Computed values

crystal & space group & case & theory & result & expt. \\
\hline
Sn2TiO4 & P-3m1 & - & LDA & calculated direct gap Eg,dir 2.107 eV & Sn2TiO4 (P42/mbc): band gap 1.5 eV (powder, surface photovoltage spectroscopy) \\
ScGaY2N4 & Cmmm & - & HSE & calculated direct gap Eg,dir 1.695 eV & - \\
ordered Cu2ZnSnSe3.5S0.5 & P1 & - & HSE & calculated direct gap Eg,dir 0.760 eV & - \\
Sn3S2Se4 & Cm & +1% biaxial strain in the (001) plane & DD-r²SCANH & calculated direct gap Eg,dir 1.722 eV & - \\
zirconium platinum oxide ZrPt2O6 & P-31m & - & BLYP & calculated direct gap Eg,dir 1.412 eV & - \\
cesium indium bromide CsInBr2 & R-3m & +0.75% biaxial strain in the (0001) plane & B1WC & calculated direct gap Eg,dir 3.717 eV; strain energy 0.063 meV atom⁻¹; half-trace of the in-plane stress tensor (compression negative) 0.097 GPa & - \\
lithium lead telluride Li2PbTe3 & Imm2 & - & r²SCAN & calculated direct gap Eg,dir 0.370 eV & - \\
beta-cristobalite SiO2 & I-42d & +1% uniaxial strain along [110] & sX-LDA & calculated direct gap Eg,dir 7.347 eV & unstrained SiO2 (P42/mnm): optical gap 8.75 eV (single crystal, 290 K, optical absorption threshold) \\
MgCN2 & P63/mmc & +6.75% shear strain between [1-100] and [0001] & r²SCAN & calculated direct gap Eg,dir 4.674 eV & - \\
platinum nitride PtN2 & Pa-3 & - & sX-LDA & calculated direct gap Eg,dir 2.127 eV & - \\
Ga3AlAs2P2 & Cmm2 & - & GGA-PBEsol & calculated direct gap Eg,dir 1.165 eV & - \\
α-GeTe & - & +1% uniaxial strain along [1-100] & MN12-SX & calculated direct gap Eg,dir 1.693 eV & - \\
In4AlP5 & I-4m2 & - & HSE & calculated direct gap Eg,dir 1.782 eV & Al0.2In0.8P (P63mc): band gap 1.8 eV (nanostructure, 300 K, broad cathodoluminescence peak assigned to the shell) \\
gallium aluminum nitride Ga2AlN3 & P31m & - & r²SCAN+D3(BJ) & calculated direct gap Eg,dir 3.098 eV & Ga2AlN3 (alloy, P63mc): band gap 4.09 eV (film, photoluminescence peak) \\
CsAu & Fm-3m & - & LDA & calculated direct gap Eg,dir 1.373 eV & - \\
yttrium scandium gallium nitride YSc2GaN4 & Cmmm & -1.6% biaxial strain in the (001) plane & LDA & calculated direct gap Eg,dir 0.276 eV & - \\